## skippenite (Bi2TeSe2) [R-3m]
r2SCAN+D4 results
formation enthalpy: -0.35 eV per atom
measured: formation enthalpy = -128 kJ/mol

## Tl2SrMoO5 [I4mm]
r²SCAN results
formation enthalpy: -1.95 eV per atom

## CdBiO2Cl [P21/m]
r2SCAN+rVV10 results
formation enthalpy: -1.43 eV per atom

## RhCrSrO4 [P21/m]
r2SCAN+U results
formation enthalpy: -2.16 eV per atom

## PdOs4Nb2Hf3 [P4/mmm]
r²SCAN results
formation enthalpy: -0.51 eV per atom

## MoN [P-6m2]
PBEsol results
formation enthalpy: -0.53 eV per atom
measured: MoN (phase not stated): formation enthalpy = -17 kcal/mol

## halite (NaCl)
r2SCAN0 results
formation enthalpy: -2.13 eV per atom
measured: formation enthalpy = -411 kJ/mol, or -2.13 eV/atom (298 K, bomb calorimetry)

## GaIrLi2 [F-43m]
r²SCAN results
formation enthalpy: -0.45 eV per atom

## CuRaSi2O6 [P4/mmm]
r²SCAN results
formation enthalpy: -2.66 eV per atom

## RuTa [P4/mmm]
PBEsol results
formation enthalpy: -0.29 eV per atom

## NaSnO(AsO4) [C2/c]
PBE results
formation enthalpy: -1.55 eV per atom

## LaNiB [P213]
PBE results
formation enthalpy: -0.31 eV per atom

## PtNiSi [Pnma], without spin polarization
r²SCAN results
formation enthalpy: -0.62 eV per atom

## CuLaBa2Se4 [Cmc21]
r2SCAN+rVV10 results
formation enthalpy: -1.96 eV per atom

## CuN3 [I41/amd]
r²SCAN results
formation enthalpy: 0.60 eV per atom
measured: formation enthalpy = 281 kJ/mol

## Ta3LiN4 [Pmma]
r²SCAN results
formation enthalpy: -1.36 eV per atom